r2SCAN+D3 run on Yb2CdS4 (Fd-3m) finished: m_spin(Yb) = 0.76 μ_B
HSEsol run on wurtzite ZnS (P63mc) finished: optical permittivity ε_opt = 5.21 [measured: ZnS (zinc blende, F-43m): electronic permittivity = 5.1]
r2SCAN+rVV10 run on spinel CdCr2Se4 (Fd-3m) finished: orientation-averaged shear modulus G = 27.3 GPa, aggregate Young's modulus = 73.3 GPa, polycrystalline Poisson's ratio ν = 0.340, elastic stiffness c11 = 99.3 GPa, elastic stiffness c12 = 65.0 GPa, elastic stiffness c13 = 65.0 GPa
r2SCAN+D3 run on CaSi2B2O8 (Pnma) finished: calculated band gap E_g = 6.54 eV
r2SCAN run on HfAg (P4/nmm) finished: volume per atom = 19.2 Å³/atom
vdW-DF2 run on 2H-MoSe2 (P63/mmc) finished: orientation-averaged shear modulus G = 20.9 GPa, aggregate Young's modulus = 53.0 GPa, polycrystalline Poisson's ratio ν = 0.266, elastic stiffness c11 = 134 GPa, elastic stiffness c12 = 38.0 GPa, elastic stiffness c13 = 9.3 GPa [measured: C11 = 191 GPa (single crystal, micro-Brillouin light scattering), C12 = 49 GPa (single crystal, micro-Brillouin light scattering)]
rev-vdW-DF2 run on CuNb3O8 (P21/c) finished: volume per atom = 11.7 Å³/atom [measured: volume = 11.67 Å³/atom (diffraction)]
r2SCAN+D3 run on cubic Laves phase ScCo2 finished: volume per atom = 13.4 Å³/atom [measured: volume = 13.63 Å³/atom (diffraction)]
revPBE+D3 run on beta1-Ni3Si finished: E_f = -0.58 eV atom⁻¹ [measured: formation enthalpy = -149.1 kJ/mol, or -0.3863 eV/atom (298 K)]
optB88-vdW run on NdIr2 (Fd-3m) finished: lattice constant a = 7.694 angstrom [measured: a = 7.605 Å (diffraction)]
vdW-DF-cx run on SrGeO3 (Pm-3m) finished: lattice constant a = 3.809 angstrom
optB86b-vdW run on NbN (Fm-3m) finished: E_f = -1.18 eV atom⁻¹ [measured: NbN (phase not stated): formation enthalpy = -237.7 kJ/mol, or -1.232 eV/atom (298 K)]
HISS run on matlockite-type BiOCl, structure from r2SCAN with the rVV10 vdW correction finished: calculated direct gap E_g^dir = 4.70 eV [measured: smallest direct gap = 3.5 eV (298 K, optical absorption)]
G0W0 and the Bethe-Salpeter equation, for the lowest exciton, which may be dark or indirect run on Na3Sn2ClF6 (R-3c), on the r2SCAN structure (remark: estimated for the indirect exciton, with the direct one at 4.89 eV) finished: calculated optical gap = 4.69 eV [measured: band gap = 3.88 eV (UV-vis-NIR diffuse reflectance)]
revPBE run on L12 PdCu3 (Pm-3m) finished: lattice constant a = 3.749 angstrom [measured: a = 3.722 Å (L1_2)]
G0W0 from PBE run on InSb2Se4Br (C2/m), on the r2SCAN+rVV10 structure finished: calculated direct gap E_g^dir = 1.68 eV [measured: band gap = 1.35 eV (UV-vis diffuse reflectance)]
OFR2 run on rock-salt ZrN finished: elastic stiffness c33 = 561 GPa, elastic stiffness c44 = 123 GPa, elastic stiffness c66 = 123 GPa [measured: C44 = 138 GPa (rock salt)]
revPBE run on Tl2TeI6 (P21/c) (remark: it relaxed far from the starting structure) finished: volume per atom = 55.4 Å³/atom [measured: volume = 40.12 Å³/atom (diffraction)]
optB88-vdW run on tetragonal Mo5Si3 (I4/mcm) finished: lattice constant a = 9.705 angstrom, lattice constant c = 4.926 angstrom [measured: a = 9.59, c = 4.87 Å (D8m)]
optB86b-vdW run on BaV2O6·H2O (P212121) finished: elastic stiffness c33 = 34.5 GPa, elastic stiffness c44 = 16.3 GPa, elastic stiffness c66 = 26.6 GPa
PBEsol run on cubic perovskite TlMnCl3 (Pm-3m) finished: calculated band gap E_g = 2.21 eV
HSEsol run on Cu3Mg(OH)6Cl2 (P-3m1) finished: lattice constant a = 6.193 angstrom, lattice constant c = 5.698 angstrom [measured: a = 6.273, c = 5.747 Å (293 K, diffraction)]
PBE+D3 run on ZrGeTe4 (Cmc21) finished: volume per atom = 28.3 Å³/atom [measured: volume = 29.04 Å³/atom (150 K, diffraction)]
PBE run on Mn3Al2Si3O12 (Ia-3d) finished: volume per atom = 10.1 Å³/atom [measured: volume = 9.79 Å³/atom (261 K, diffraction)]